First-principles data

## cubic Mn3S4 in No. 227
PW91 results
N(E) within ~0.4 eV of EF: 0.644 states/eV per atom
near-EF spin polarization: 49.14 %
maximum local spin moment: 3.529 μB

## rhombohedral ordered Hf0.4Zr0.6O2 in No. 166
SevenNet-0 (machine-learned potential) results
cell volume per atom: 11.2 A^3/atom

## tetragonal ScAgO2 in No. 123
DFT-r2SCAN results
mean Fermi speed: 2.127 10⁵ m/s

## PbTi2HfO6 in P4/mmm
optB88-vdW results
remark: doubtful: it includes the strain energy of another functional's geometry
heat of formation: -2.79 eV/atom

## hexagonal AlNiLa in No. 189
DFT-PBE results
N(E) within ~0.2 eV of EF: 0.764 states/eV per atom

## B2 TiCu in Pm-3m
DFT (LDA) results
heat of formation: -0.05 eV/atom
lab value: TiCu (P4/nmm): formation enthalpy -22.25 kJ/mol, or -0.1153 eV/atom (calorimetry)

## cubic ZrN, +1.5% (001) biaxial strain
AM05 results
cell volume per atom: 12.1 A^3/atom
lab value: unstrained ZrN (Fm-3m): volume 11.99 Å³/atom (diffraction)

## rhombohedral Si6C in No. 160, -1.5% [11-20] uniaxial strain
DFT-PBEsol results
mean lateral strain ε_lat: 0.364 %